Simulation summary

compound	symmetry	case	measured	method	remark	result
CaDyScSe4	P2/m	-	-	DFT-HSE06	4f levels left out	calculated Eg 1.8 eV
Ba2Sb	I4/mmm	-	-	DFT-PBE	-	largest site-resolved magnetic moment 0.05 Bohr magnetons; spontaneous magnetization 0.05 T; magnitude of the spin polarisation P at the Fermi energy 8 %; energy gain of the FM state over the most stable alternative spin configuration 4 meV per magnetic atom
YAuSn	P6_3mc	-	-	r2SCAN+rVV10	-	E_form -0.9 eV per atom
CoPdHg8	Pm-3m	double counting: fixed, kelvin: 600	-	PBEsol+DMFT at 600 K with a fixed double counting	-	smaller of the magnetic-ion shares of the valence and conduction band edge states in DMFT, taken as 0 when no gap exists or a wide band sets it 0.0 %
K2TcOCl4	P4/mmm	-	-	r2SCAN+rVV10	-	magnetic moment 0.0 μB per atom
Li7Y3Ag2P6	P31m	-	-	DD-r2SCANH with spin-orbit coupling	-	calculated Eg 0.9 eV
NaScTi2O6	Pmc2_1	-	-	the RPA on the volume (on PBEsol's orbitals)	-	V0 (RPA) 10.47 Å^3/atom
Li2V5O7	P-1	-	-	DFT-r2SCAN	-	ρ 4.96 g/cm³; E_hull (compound itself excluded from the hull) -14 meV per atom; atomization energy per atom 5.77 eV per atom
LaGaGe	P-6m2	no spin	-	DFT-r2SCAN	-	ρ 6.67 g/cm³; atomization energy per atom 4.38 eV per atom; D(EF) 0.23 per eV per atom
ScCr6Ge6	Amm2	-	-	DFT-r2SCAN	-	largest site-resolved magnetic moment 2.66 Bohr magnetons; spontaneous magnetization 0.00 T; magnitude of the spin polarisation P at the Fermi energy 0.0 %; energy gain of the FM state over the most stable alternative spin configuration -205 meV per magnetic atom
perovskite lutetium manganite	-	-	-	DFT-r2SCAN	-	E_form -3.0 eV per atom
LiCrGe2O6	C2/c	-	-	r2SCAN+U	-	E_form -2.1 eV per atom
LiAgO2	C2/m	-	-	DFT-r2SCAN	-	ρ 5.62 g/cm³; E_hull (compound itself excluded from the hull) 43 meV per atom
MnFeCoSi	F-43m	-	-	DFT-r2SCAN	-	ρ 7.63 g/cm³; E_hull (compound itself excluded from the hull) 69 meV per atom; atomization energy per atom 4.63 eV per atom; D(EF) 0.30 per eV per atom
hexagonal gallium telluride	P6_3/mmc	-	-	r2SCAN+rVV10	-	magnetic moment 0.0 μB per atom
Sr2SbI3	C2/m	-	-	rev-vdW-DF2	-	volume per atom 46 Å^3/atom
gamma-manganese tetraphosphide	-	-	MnP4 (P-1): volume 14.61 Å³/atom (diffraction)	DFT-r2SCAN	-	volume per atom 14 Å^3/atom
cesium molybdate	P-3m1	-	Cs2MoO4 (Pnma): volume 23.15 Å³/atom (diffraction)	DFT-PBE	-	volume per atom 25 Å^3/atom
cubic hafnium oxide	-	-	volume 11.15 Å³/atom (diffraction)	DFT-PBE	-	volume per atom 11 Å^3/atom
CsCd2Se3	C2	-	-	r2SCAN+rVV10	-	E_form -0.9 eV per atom
KCuSe	P6_3/mmc	-	-	HSE06+D3	-	magnetic moment 0.0 μB per atom
H22Si12C4O21	R3	-	-	r2SCAN+rVV10	-	magnetic moment 0.0 μB per atom
MgNi2F6	P4_2/mnm	-	-	DFT-r2SCAN	-	ρ 4.29 g/cm³; E_hull (compound itself excluded from the hull) 4 meV per atom; atomization energy per atom 4.59 eV per atom
OsGa3	P4_2/mnm	-	-	DFT-PBE	-	ρ 9.04 g/cm³; E_hull (compound itself excluded from the hull) -144 meV per atom; atomization energy per atom 4.32 eV per atom